Calculations on SnGe₇Si₄ in No. 156 (+2% equibiaxial strain in (0001)) with GFN1-xTB (tight binding) yield an energy relative to the unstrained structure of 7.866 meV atom⁻¹ and a direction-averaged in-plane stress σ_ip (positive for tension) of 2.560 GPa.
Calculations on Co₄RuSi₁₀ in No. 71 (+1.5% equibiaxial strain in (001)) with GGA-PBE yield a DOS within ~0.4 eV of E_F of 0.426 states/eV per atom, an energy relative to the unstrained structure of 3.803 meV atom⁻¹ and a direction-averaged in-plane stress σ_ip (positive for tension) of 2.798 GPa.
With PET-OMat-S (machine-learned potential), we obtain for PdPtNb₆ in No. 123 a softest optical mode frequency at q = 0 (negative if unstable) of 63.78 cm-1.
With GGA-PBE, we obtain for PdCo in No. 166 (-1.5% equibiaxial strain in (101̄0)) an atomic volume of 13.2 A^3/atom.
With GGA-PBE, we obtain for PtTiSi in No. 62 (remark: without LO-TO splitting) a highest-frequency Γ mode without LO–TO splitting of 433 cm-1.
With GGA-PBE, we obtain for a sheet of PtSe2 (-1% biaxial strain in its plane) an ionization potential of 5.65 eV.
With GGA-PBE, we obtain for sodium oxide in No. 224 an atomic volume of 21.8 A^3/atom. Measurements on Na2O (Fm-3m) find a volume of 14.25 Å³/atom (diffraction).
Calculations on cubic GeTe in Fm-3m with PBE+SOC yield a G_Hill of 40.34 GPa, a Young's modulus (Voigt–Reuss–Hill average) of 94.87 GPa, a second-order elastic constant C11 of 145.6 GPa, a second-order elastic constant C12 of 0.39 GPa and a second-order elastic constant C44 of 26.63 GPa. Experimentally, GeTe (R3m) has a shear modulus of 23.4 GPa (ultrasonic pulse-echo time of flight). Experimentally, GeTe (rhombohedral, R3m) has a Young's modulus of 58.5 GPa (ceramic, 300 K, derived from ultrasonic sound velocities).
With GGA-PBEsol, we obtain for Zn₂MgO₃ in No. 156 a density of 4.756 g/cm^3, an average nearest-neighbor distance of 1.970 Å, a lattice parameter a of 3.252 Å, a lattice parameter c of 15.48 Å and a Mg-site bond length averaged over the 4 nearest neighbours of 1.968 Å.
With PBE0@PBE, we obtain for an isolated sheet of Bi₅SbSeTe₈ (uniaxial strain ε_xx = +0.75%, x ∥ shortest lattice vector) an electron affinity (EA) of 4.10 eV.
Calculations on ordered Cd₀.₅Zn₀.₅Se₀.₇₅Te₀.₂₅ in No. 6 with GGA-PBEsol yield a calculated electronic band gap of 0.68 eV.
Calculations on wurtzite indium phosphide in No. 186 (uniaxial strain ε = +1.5% along [0001]) with PBE0 yield a calculated direct band gap of 1.830 eV. In the lab, InP (P63mc) shows a band gap of 1.42 eV (nanostructure, 300 K, photoluminescence).
With GW (G0W0 from LDA), we obtain for CuAu-ordered GaAs₀.₅P₀.₅ (-3% equibiaxial strain in (001)) a calculated direct band gap of 1.774 eV. In the lab, GaAs0.5P0.5 (alloy, F-43m) shows a smallest direct gap of 2.04 eV (polycrystal, 1e+17 carriers per cm³, 300 K, electroreflectance).
With HSEsol, we obtain for ordered PbZr₀.₅Ti₀.₅O₃ in No. 25 a calculated direct band gap of 3.578 eV.
With optB88-vdW, we obtain for MgGeO₂ in No. 99 (pressure: 3 GPa) a hole effective mass m_h* harmonically averaged over directions of 1.716 m0.
With PW91, we obtain for ordered Sn₀.₂Si₀.₈ in No. 166 (remark: doubtful: the gap is so narrow that the bands may be crossed or inverted) a calculated direct band gap of 0.273 eV.
With GGA-PBEsol, we obtain for Sc3AlN4 in P-43m (-1.5% uniaxial strain along [110]) a m_e* of 0.50 m0.
Calculations on D022 titanium trialuminide (uniaxial strain ε = -2.4% along [110]) with GGA-PBE yield a mean strain normal to the load axis of 0.264 %.
With DFT-LDA, we obtain for Sc2Ge2O5 in P-3m1 a m_e* of 0.63 m0.
With GGA-PBEsol, we obtain for HfCoGa in P-62m (-4.5% biaxial strain in the (10-10) plane, other dimensions held) a DOS within ~0.2 eV of E_F of 0.640 states/eV per atom, an energy relative to the unstrained structure of 82.50 meV atom⁻¹ and a direction-averaged in-plane stress σ_ip (positive for tension) of -22.10 GPa.
With GGA-PBE, we obtain for BaMgC2O6 in R-3m (+1.5% biaxial strain in the (10-10) plane) an atomic volume of 12.8 A^3/atom. When unstrained BaMgC2O6 (R-3m) is measured, the volume is 12.21 Å³/atom (diffraction).
Calculations on CuAu-I ordered In₀.₅Ga₀.₅As in No. 115 with GGA-PBEsol (remark: doubtful) yield a second-order elastic constant C44 of 41.89 GPa, a ν_H of 0.289, a Vickers hardness (empirical model) of 4.561 GPa, a polycrystalline longitudinal sound velocity of 4.315 km s⁻¹, an aggregate shear-wave velocity V_S of 2.351 km s⁻¹ and a Debye temperature from elastic wave velocities of 265.6 K.
With PBEsol+D3, we obtain for Li5ClBr4 in I4/mmm a G_Hill of 23.75 GPa, a Young's modulus (Voigt–Reuss–Hill average) of 57.28 GPa, a second-order elastic constant C11 of 63.68 GPa, a second-order elastic constant C12 of 17.51 GPa and a second-order elastic constant C13 of 15.60 GPa.
Calculations on α-selenium monobromide (+1.6% equibiaxial strain in (010)) with rev-vdW-DF2 yield an atomic volume of 29.3 A^3/atom. In the lab, unstrained SeBr (Aea2) shows a volume of 31.48 Å³/atom (diffraction).
Calculations on Ti₂ZrPb₃O₉ in No. 123 with r²SCAN yield an atomic volume of 12.9 A^3/atom.
With MACE-MPA-0 (machine-learned potential), we obtain for GeSi11 in Pmm2 (+3% uniaxial strain along [010]) (remark: without LO-TO splitting) a highest-frequency Γ mode without LO–TO splitting of 415 cm-1.
Calculations on In₂PN in No. 160 with PET-OMAD-S (machine-learned potential) yield an E_f of 0.06 eV atom⁻¹.
With GGA-PBEsol, we obtain for Ag₂Mg in No. 194 an atomic volume of 18.7 A^3/atom.
Calculations on Ti₂SrPbO₆ in No. 225 with GGA-PBE (remark: doubtful) yield a hole effective mass m_h* harmonically averaged over directions of 1.040 m0.
Calculations on ordered BiSbS₁.₅Te₁.₅ in No. 12 with HSE yield a calculated electronic band gap of 0.50 eV.
Calculations on Mg₂CaSb₂ in No. 164 (+2.4% equibiaxial strain in (101̄0)) with PBE0@PBE yield a calculated direct band gap of 2.716 eV.
Calculations on iridium (pressure: 10 GPa) with r²SCAN yield a DOS within ~0.2 eV of E_F of 0.856 states/eV per atom, a Fermi velocity averaged over the Fermi surface of 8.318 10⁵ m/s and a melting temperature T_m of 2825 K. In experiments on Ir (Fm-3m), the melting point is 2720 K (temperature on IPTS-68 scale).